Simulation summary

Formula; Symmetry; Case; Method; Result; lab value
MnZnSe2; P3m1; -; PBEsol; "cell length a 4.042 Å; lattice parameter c 6.642 Å; calculated density 4.918 g/cm^3; mean NN distance 2.462 Å; minimum first-shell coordination distance d_min of Se 2.442 Å; longest Se bond length in the first coordination shell 2.502 Å"; Zn0.5Mn0.5Se (alloy, wurtzite, P63mc): density 4.7869 g/cm³ (X-ray density, X-ray diffraction)
LaCo3B4O12; R32; -; PBEsol; "cell length a 9.343 Å; lattice parameter c 7.323 Å; calculated density 4.958 g/cm^3; mean NN distance 1.500 Å; minimum first-shell coordination distance d_min of B 1.361 Å; longest B bond length in the first coordination shell 1.405 Å"; -
Sn2GeSeTe2; P-3m1; -0.8% (0001) biaxial strain; PBEsol; "cell length a 4.220 Å; lattice parameter c 10.67 Å; calculated density 6.501 g/cm^3; mean NN distance 2.967 Å; minimum first-shell coordination distance d_min of Ge 2.959 Å; longest Ge bond length in the first coordination shell 2.959 Å"; -
TiSi3O8; P-4m2; +2% axial strain in the [001] direction; r2SCAN; "cell length a 5.331 Å; lattice parameter c 7.868 Å; calculated density 1.932 g/cm^3; mean NN distance 1.627 Å; minimum first-shell coordination distance d_min of Ti 1.791 Å; longest Ti bond length in the first coordination shell 1.791 Å"; -
CuPbVF7; C2; -; PBE+U; "cell length a 10.87 Å; cell length b 10.20 Å; lattice parameter c 5.722 Å; β (conventional cell) 118.5 deg"; -
Sr2ZrSnO6; P4/m; +2% (001) biaxial strain; PBEsol; "cell length a 5.815 Å; lattice parameter c 4.100 Å; calculated density 5.764 g/cm^3; mean NN distance 2.183 Å; minimum first-shell coordination distance d_min of Sn 2.050 Å; longest Sn bond length in the first coordination shell 2.080 Å"; -
Zn4Te2SSe; Amm2; at 2 GPa; PBEsol; "cell length a 4.057 Å; cell length b 8.118 Å; lattice parameter c 11.40 Å; calculated density 5.553 g/cm^3; mean NN distance 2.419 Å; minimum first-shell coordination distance d_min of Te 2.555 Å"; -
Ge5Si2C; P3m1; -1% (0001) biaxial strain; LDA; "cell length a 3.718 Å; lattice parameter c 12.41 Å; calculated density 4.823 g/cm^3; mean NN distance 2.206 Å; minimum first-shell coordination distance d_min of Ge 2.221 Å; longest Ge bond length in the first coordination shell 2.440 Å"; -
AuRuC2O6; R-3; -; LDA; "cell length a 4.766 Å; lattice parameter c 15.76 Å; calculated density 6.721 g/cm^3; mean NN distance 1.471 Å"; -
1T-hafnium diselenide; P-3m1; -1.5% (0001) biaxial strain; PBE+D3(BJ); "cell length a 3.660 Å; lattice parameter c 6.100 Å; calculated density 7.894 g/cm^3; mean NN distance 2.658 Å; minimum first-shell coordination distance d_min of Hf 2.658 Å; longest Hf bond length in the first coordination shell 2.658 Å"; unstrained HfSe2 (P-3m1): a = 3.742, c = 6.16 Å, density 7.46 g/cm³
TiRuIrAl; P4mm; +1.5% axial strain in the [001] direction; PBEsol; "cell length a 3.030 Å; lattice parameter c 6.068 Å; calculated density 10.97 g/cm^3; mean NN distance 2.607 Å; minimum first-shell coordination distance d_min of Ir 2.637 Å; longest Ir bond length in the first coordination shell 3.039 Å"; -
MgZnO2; Cm; -; LDA; "cell length a 11.58 Å; cell length b 3.233 Å; lattice parameter c 7.571 Å; calculated density 4.408 g/cm^3; mean NN distance 1.948 Å; β (conventional cell) 104.0 deg"; -
Pb2AlTaO6; P4/mmm; +0.5% (001) biaxial strain; PBE; "cell length a 4.006 Å; lattice parameter c 7.875 Å; calculated density 9.437 g/cm^3; mean NN distance 2.109 Å; minimum first-shell coordination distance d_min of Pb 2.629 Å; longest Pb bond length in the first coordination shell 3.001 Å"; -
Li2Fe2PAs; P4mm; +3% (110) biaxial strain; PBEsol; "cell length a 3.743 Å; lattice parameter c 6.165 Å; calculated density 4.452 g/cm^3; mean NN distance 2.398 Å; minimum first-shell coordination distance d_min of Li 2.706 Å; longest Li bond length in the first coordination shell 2.856 Å"; -
BST50 (BaSrTi2O6); Fm-3m; -2% (111) biaxial strain; PBEsol; "cell length a 7.813 Å; calculated density 5.807 g/cm^3; mean NN distance 2.109 Å; minimum first-shell coordination distance d_min of Ti 1.953 Å; longest Ti bond length in the first coordination shell 1.954 Å; strain perpendicular to the (111) plane 1.240 %"; -
platinum disulfide (PtS2); P-3m1; -0.5% axial strain in the [11-20] direction; PBE+D3(BJ); "cell length a 3.579 Å; lattice parameter c 4.684 Å; calculated density 8.313 g/cm^3; mean NN distance 2.390 Å; minimum first-shell coordination distance d_min of S 2.390 Å; longest S bond length in the first coordination shell 2.393 Å"; "unstrained PtS2 (Cd(OH)2 type, P-3m1): a = 3.543, c = 5.039 Å (293 K, X-ray powder diffraction); unstrained PtS2 (hexagonal, P-3m1): density 7.66 g/cm³ (powder)"
Hf3Ta3Al6C10; P3m1; at p = 10 GPa; r2SCAN; "cell length a 3.246 Å; lattice parameter c 26.53 Å; calculated density 9.331 g/cm^3; mean NN distance 2.069 Å; mean distance between the tantalum site and the 6 closest atoms 2.290 Å"; -
Mg3Pb5S7Se; R3m; +1.6% biaxial strain in the (0001) plane; r2SCAN; "cell length a 4.076 Å; lattice parameter c 79.82 Å; calculated density 6.127 g/cm^3; mean NN distance 2.851 Å; minimum first-shell coordination distance d_min of Mg 2.699 Å; longest Mg bond length in the first coordination shell 2.788 Å"; -
MoSSe; Cm; at 0.5 GPa; PBE+D3(BJ); "cell length a 25.35 Å; cell length b 3.207 Å; lattice parameter c 5.550 Å; calculated density 6.245 g/cm^3; mean NN distance 2.439 Å; minimum first-shell coordination distance d_min of Se 2.512 Å"; -
TiMo7; P2/m; -; r2SCAN; "cell length a 2.746 Å; cell length b 8.894 Å; lattice parameter c 5.215 Å; calculated density 9.527 g/cm^3; mean NN distance 2.715 Å; β (conventional cell) 100.0 deg"; -
Ge5Se2Te3; R-3m; -; r2SCAN; "cell length a 4.127 Å; lattice parameter c 50.36 Å; calculated density 6.061 g/cm^3; mean NN distance 2.903 Å; minimum first-shell coordination distance d_min of Se 2.843 Å; longest Se bond length in the first coordination shell 2.847 Å"; -
rhombohedral antimony; -; +1.2% (0001) biaxial strain; PBEsol; "cell length a 4.376 Å; lattice parameter c 10.90 Å; calculated density 6.710 g/cm^3; mean NN distance 2.947 Å; minimum first-shell coordination distance d_min of Sb 2.947 Å; longest Sb bond length in the first coordination shell 3.296 Å"; "unstrained Sb (R-3m): a = 4.31, c = 11.279 Å (powder, 298 K); unstrained Sb (antimony, A7 (arsenic type), R-3m): density 6.7 g/cm³"
NaGdO2; I4_1/amd; -; PBE; "cell length a 4.677 Å; lattice parameter c 10.63 Å; calculated density 6.061 g/cm^3; mean NN distance 2.342 Å"; a = 4.661, c = 10.519 Å (diffraction)
Hf3V2Se8Te2; P3m1; +1.5% uniaxial strain along [1-100]; PBE+D3(BJ); "cell length a 3.662 Å; lattice parameter c 30.01 Å; calculated density 7.333 g/cm^3; mean NN distance 2.626 Å; minimum first-shell coordination distance d_min of V 2.532 Å; longest V bond length in the first coordination shell 2.560 Å"; -
RuFeAl2; P4/mmm; -; PBE; "cell length a 2.957 Å; lattice parameter c 5.883 Å; calculated density 6.810 g/cm^3; mean NN distance 2.545 Å; minimum first-shell coordination distance d_min of Fe 2.533 Å; longest Fe bond length in the first coordination shell 2.533 Å"; -
SiGeN2O; Cc; -2% axial strain in the [100] direction; PBE; "cell length a 9.027 Å; cell length b 5.713 Å; lattice parameter c 5.040 Å; calculated density 3.698 g/cm^3; mean NN distance 1.703 Å; minimum first-shell coordination distance d_min of Ge 1.773 Å"; -
Co2NiSi6; P-3m1; -1.2% (11-20) biaxial strain; PBE; "cell length a 3.766 Å; lattice parameter c 9.237 Å; calculated density 4.997 g/cm^3; mean NN distance 2.286 Å; minimum first-shell coordination distance d_min of Si 2.266 Å; longest Si bond length in the first coordination shell 2.685 Å"; -
ScInAl2O6; R3; -; PBEsol; "cell length a 5.127 Å; lattice parameter c 13.58 Å; calculated density 4.989 g/cm^3; mean NN distance 1.963 Å"; -
titanium disulfide (TiS2); P-3m1; -; PBE+D3(BJ); "cell length a 3.357 Å; lattice parameter c 5.510 Å; calculated density 3.458 g/cm^3; mean NN distance 2.408 Å; minimum first-shell coordination distance d_min of S 2.408 Å; longest S bond length in the first coordination shell 2.408 Å"; a = 3.4, c = 5.7 Å (1T), density 3.27 g/cm³ (C6)
rock-salt ScN; Fm-3m; -; PBE; "cell length a 4.518 Å; calculated density 4.247 g/cm^3; mean NN distance 2.259 Å; minimum distance from Sc to any other atom 2.259 Å"; a = 4.51 Å (rock-salt), density 4.21 g/cm³ (cubic, theoretical density)
CeLaCo2Si2; P4mm; +1% (001) biaxial strain; PBEsol; "cell length a 4.023 Å; lattice parameter c 6.831 Å; calculated density 6.806 g/cm^3; mean NN distance 2.531 Å; minimum first-shell coordination distance d_min of Co 2.309 Å; longest Co bond length in the first coordination shell 2.338 Å"; -
Ag5CuSn2; Pm; +1.6% (001) biaxial strain; r2SCAN; "cell length a 5.149 Å; cell length b 4.802 Å; lattice parameter c 5.911 Å; calculated density 9.548 g/cm^3; mean NN distance 2.887 Å; minimum first-shell coordination distance d_min of Ag 2.851 Å"; -